Q: What does PBE give for cubic BaTiO3 (space group Pm-3m)?
A: The heat of formation is -3.09 eV per atom.
Experimentally, BaTiO3 (P4mm) has a formation enthalpy of -1660 kJ/mol (298 K, Barin's thermochemical tables).

Task: estimate the r2SCAN result for cesium telluride (space group Pbcm).
Answer: heat of formation -1.20 eV per atom
When Cs2Te (Pnma) is measured, the formation enthalpy is -363 kJ/mol (at 298.15 K, by solution calorimetry).

Q: What does PBEsol+U+V give for V3O4 (space group I41md) (element: V)?
A: The average U value from linear response theory is 6.20 eV, the average intersite interaction V with the ligands from linear-response theory is 1.16 eV and the d-orbital contribution to the valence band maximum from PBEsol+U+V is 85 %.

Task: estimate the r2SCAN+rVV10 result for cubic antiperovskite K3OI.
Answer: D_calc 2.99 g/cm3, energy above the lowest-energy combination of other phases -4 meV/atom and atomisation energy per atom 2.85 eV per atom

Task: estimate the PBE result for ScSmGe (space group I4/mmm).
Answer: D_calc 6.11 g/cm3, energy above the lowest-energy combination of other phases -12 meV/atom and electronic DOS g(EF) 0.91 per eV per atom

Task: estimate the HSEsol result for indium(I) bromide (space group Pm-3m).
Answer: computed band gap 1.24 eV
Experiment gives InBr (Cmcm) a band gap of 2.13 eV (an indirect exciton gap, at 2 K, by wavelength-modulated absorption, on a single crystal).

Q: What does r2SCAN give for trinickel tetraselenide (space group Fd-3m)?
A: The total magnetic moment per atom is 0.06 μB/atom.

Q: What does PBE give for AlLiRb2F6 (space group R-3m) (no spin)?
A: The atomic volume is 14.4 Å3/atom.

Task: estimate the r2SCAN result for Ga2Be2ScLu (space group P-6m2).
Answer: heat of formation -0.49 eV per atom

Task: estimate the LAK result for Mg2ZnP2 (space group P2/m).
Answer: total magnetic moment per atom 0.00 μB/atom

Q: What does r2SCAN+U give for Cr4Mn3LaO12 (space group P1) (remark: the magnetic order is undecided)?
A: The total magnetic moment per atom is 0.00 μB/atom.

Q: What does r2SCAN+U give for Cr5Mn2O12 (space group P-1)?
A: The maximum local magnetic moment is 2.92 μB, the magnetization is 1.26 T and the FM stabilisation energy against the most favourable competing order is 12 meV per magnetic atom.

Task: estimate the PBE result for Mn2Co2C (space group P4/mmm).
Answer: maximum local magnetic moment 3.59 μB, magnetization 0.55 T, absolute DOS spin polarization at EF 9 % and FM stabilisation energy against the most favourable competing order -140 meV per magnetic atom

Task: estimate the HSE06 result for Cu3VTeS3 (space group R3m).
Answer: computed band gap 1.64 eV

Q: What does HSE06 give for WLaBaLiO6 (space group P1)?
A: The atomic volume is 13.1 Å3/atom.

Task: estimate the PBE result for PbWO4 (space group I41/amd) (compare: structure).
Answer: volume per atom (PBE) 17.96 Å3/atom and ΔEf (PBE) -1.919 eV per atom
Experiment gives PbWO4 (I41/a) a volume of 14.99 Å³/atom (290 K, diffraction). Experiment gives PbWO4 (stolzite, I41/a) a formation enthalpy of -268.1 kcal/mol.